Computed values

Hf3Sn3N8 (P-6), at 10 GPa | PET-OMAD-S (machine-learned potential) | mean atomic volume 14.9 Å^3/atom
orthorhombic PdNi6AgIn4 (Pmm2), (001)-plane biaxial strain: +0.75% | PET-OMAD-S (machine-learned potential) | mean atomic volume 16.3 Å^3/atom
LaYTa2O8 (P2), +1.6% biaxial strain in the (001) plane | PBE | mean atomic volume 13.6 Å^3/atom
orthorhombic Mg2La (Immm) | PET-MAD-S 1.6 (machine-learned potential) | mean atomic volume 27.7 Å^3/atom [observed: Mg2La (Fd-3m): volume 28.49 Å³/atom (295 K, diffraction)]